| compound | symmetry | system | experiment | method | remark | result |
|---|---|---|---|---|---|---|
| ordered SnSe1.25S0.75 | Cm | - | - | PBE+D3 | - | electron band mass 0.33 mₑ |
| Sr2RuNbO6 | C2/m | +1.6% biaxial strain in the (001) plane, other dimensions held | - | GGA-PBEsol | - | magnetic moment 0.10 μB per atom |
| ThPt2Si2 | I4/mmm | - | - | GGA-PBEsol | - | ρ 12.80 g/cm³; average nearest-neighbour interatomic distance 2.576 Å; lattice parameter along the a axis 4.216 Å; lattice parameter c 9.906 Å; mean distance d_avg of the 4 nearest atoms from the Pt site 2.473 Å |
| GaS | F-43m | - | GaS (P63/mmc): volume 21.57 Å³/atom (diffraction) | DFT-LDA | - | V/N 23.5 Å^3/atom |
| SnGe5 | Imm2 | (100) biaxial strain, ε = +0.8% | - | GGA-PBEsol | - | lattice parameter along the a axis 4.099 Å; unit-cell edge length b 12.45 Å; lattice parameter c 5.881 Å; ρ 5.331 g/cm³; average nearest-neighbour interatomic distance 2.501 Å; minimum first-shell coordination distance d_min of Ge 2.477 Å |
| TaPt3 | Pmmn | (001) biaxial strain, ε = -3% | - | LDA (VWN) | - | density of states N(E) averaged over approximately E_F ± 0.2 eV 0.571 states/eV per atom |
| rocksalt TaN | - | - | - | SevenNet-l3i5 (machine-learned potential) | without LO-TO splitting | maximum zone-center phonon frequency (no LO-TO splitting) 385 cm-1 |
| NbRu2Co3 | P3m1 | - | - | GGA-PBEsol | - | calculated energy gap 0.00 eV |
| Al4PAs2Sb | R3m | +0.5% strain applied along the [0001] axis | - | GGA-PBEsol | - | E_strain 0.210 meV per atom; applied uniaxial stress (σ > 0 for tension) 0.601 GPa |
| rutile GeO2 | - | - | band gap 4.68 eV (rutile, 10 K, optical absorption) | GGA-PBEsol | - | calculated energy gap 0.92 eV |
| FeBr2 | - | free-standing 2D crystal, in-plane strain: +1%, biaxial | - | DFT-LDA | - | magnetic moment 1.33 μB per atom |
| GeSi3C3Sn | P3m1 | - | - | GGA-PBEsol | - | density of states N(E) averaged over approximately E_F ± 0.2 eV 0.173 states/eV per atom |
| Cs2NaYCl6 | Fm-3m | - | volume 30.97 Å³/atom (diffraction) | GGA-PBEsol | - | V/N 30.3 Å^3/atom |
| GeBi2Sb2Te7 | P-3m1 | - | - | rev-vdW-DF2 | - | V/N 32.4 Å^3/atom |
| Ti2AlGaO6 | R3 | +3% (0001) biaxial strain, out-of-plane dimension fixed | - | GGA-PBEsol | - | magnetic moment 0.20 μB per atom |
| PbClBr | P4/nmm | - | - | DFT-LDA | - | softest optical mode frequency at q = 0 (negative if unstable) 33.66 cm-1; ε_∞ (isotropic average) 5.515; directionally averaged long-wavelength refractive index 2.349 |
| alpha-quartz SiO2 | - | - | band gap 8.9 eV (α-quartz) | GGA-PBE | - | calculated energy gap 5.71 eV |
| Mo6IrPt | Pm-3 | - | - | PET-OMat-S (machine-learned potential) | without LO-TO splitting | maximum zone-center phonon frequency (no LO-TO splitting) 253 cm-1 |
| Li2FeNiO4 | I-4m2 | (110) biaxial strain, ε = +1.6% | - | GGA-PBEsol | - | calculated energy gap 0.00 eV |
| BiSbSeTe2 | - | sheet, +4.5% uniaxial strain in its plane, at right angles to a shortest lattice vector, other dimensions held | - | GGA-PBEsol | - | reciprocal of the direction-averaged inverse hole effective mass 0.412 mₑ; E_strain 11.55 meV per atom; 2D uniaxial stress σ (positive in tension) 2.730 N/m |
| ScBa2Cu3O7 | Pmmm | - | - | rev-vdW-DF2 | doubtful | density of states N(E) averaged over approximately E_F ± 0.4 eV 0.246 states/eV per atom |
| CsCdClI2 | Pmmm | - | - | DFT-LDA | - | reciprocal of the direction-averaged inverse hole effective mass 0.595 mₑ |
| Sc2SeTe2 | P-6m2 | - | - | RPBE | - | calculated energy gap 0.00 eV |
| Co7Ir3 | P3m1 | - | - | PET-OMat-S (machine-learned potential) | - | K_0 196 GPa |